First-principles data

crystal & space group & case & expt. & method & remark & result \\
\hline
Ca₄TaSbN₆ & C2 & - & - & PBEsol & - & volume 15.5 A^3/atom \\
MoSi2-type AlAu₂ & I4/mmm & - & - & PBEsol & without LO-TO splitting & highest optical phonon frequency at Γ 200 cm^-1 \\
CsRb₃AuICl₂ & Pm & - & - & PBEsol & - & volume 41.2 A^3/atom \\
orthorhombic AgAlO₂ & - & shear strain of +1.2% between the [001] and [010] directions & unstrained AgAlO2 (orthorhombic β, Pna21): band gap 2.95 eV & optB88-vdW & - & calculated bandgap 0.89 eV \\
Zr₂NbN₃ & P3̄m1 & - & - & HSE06 & doubtful: it includes the strain energy of another functional's geometry & heat of formation -1.58 eV atom⁻¹ \\
Nb₂Pb & I4/mmm & - & - & PBEsol+SOC & - & near-Fermi-level density of states (DOS, window half-width ≈ 0.2 eV) 0.478 states/eV per atom; average v_F 4.275 10⁵ m/s \\
TiPtHg & P4/nmm & +1.2% shear strain between [100] and [001] & - & HSE06 & - & near-Fermi-level density of states (DOS, window half-width ≈ 0.2 eV) 0.492 states/eV per atom; strain energy per atom 0.297 meV atom⁻¹; shear stress component 0.440 GPa \\
Ti3S2O4 & C2/m & - & - & vdW-DF2 & - & volume 16.4 A^3/atom \\
TaNb₃Mo₄ & Pmmm & - & - & r²SCAN & - & ρ_calc 10.51 g/cm^3; average nearest-neighbor distance 2.784 angstrom; lattice parameter along the a axis 3.220 angstrom; b-axis length 4.547 angstrom; unit-cell parameter c 9.106 angstrom; Nb-site bond distance averaged over the first neighbor shell 2.930 angstrom \\
Ga₂Al₂As₃Bi & Fmm2 & - & - & SCAN & - & calculated bandgap 0.53 eV \\
MoIr & P4/mmm & - & - & PBEsol+DMFT & - & largest persistent d-electron local moment in the paramagnet 0.084 μB; highest instantaneous on-site magnetic moment of the d electrons 1.753 μB; quasiparticle mass enhancement 1.072 \\
In₂Ga & C2/m & in the In₂Sn lattice & - & PBEsol & doubtful & near-Fermi-level density of states (DOS, window half-width ≈ 0.2 eV) 0.479 states/eV per atom \\
Al₃InP₂AsSb & P1 & - & - & PET-OMat-S (machine-learned potential) & - & volume 24.8 A^3/atom \\
Rh₂PtCoAl₄ & R3̄m & - & - & HSE06 & - & magnetic moment per atom 0.23 μB per atom \\
NaKSe & R3̄m & - & - & HSE06 & - & calculated bandgap 2.21 eV \\
AuInTe₂ & P1 & - & - & r²SCAN+SOC & - & calculated bandgap 1.04 eV \\
Ni₂AuIn & P4/mmm & - & - & PBEsol & - & room-temperature resistivity 11.0 μΩ-cm \\
Y₂TiInN & P4/mmm & - & - & HSE12s & - & max. atomic spin moment m_s 1.020 μB \\
NiO₂ & P6₃mc & under biaxial strain of -0.75% in the (0001) plane & - & HSE06+D3 & - & softest optical mode frequency at q = 0 (negative if unstable) 18.46 cm^-1 \\
In₂Al₃N₅ & R3̄m & -1% uniaxial strain parallel to [112̄0] & - & PET-OMAD-S (machine-learned potential) & - & average lattice thermal conductivity at 300 K 10.20 W/m·K; κ_lat ⊥ c at 300 K 11.76 W/m·K; lattice thermal conductivity κ_L along c at 300 K 7.063 W/m·K; average lattice thermal conductivity of the isotopically pure crystal at 300 K 10.21 W/m·K \\
CrB₂ & R3̄m & - & CrB2 (P6/mmm): volume 7.82 Å³/atom (diffraction) & r²SCAN & - & volume 7.7 A^3/atom \\
MgCoSb & F4̄3m & - & - & PET-OMat-S (machine-learned potential) & - & volume 18.5 A^3/atom \\
Ti₄LiCu & Cmmm & - & - & PET-OMat-S (machine-learned potential) & - & G_VRH 40.40 GPa; Hill-averaged Young's modulus 105.0 GPa; Hill-averaged Poisson ratio 0.299; polycrystalline longitudinal sound velocity 5.548 km/s; polycrystalline transverse sound velocity 2.971 km/s; Debye temperature from elastic constants 393.4 K \\
zinc-blende BeSe & F-43m & - & smallest direct gap 5.5 eV (zincblende, direct gap at zone centre) & HSE06 & - & calculated minimum direct band gap 5.394 eV \\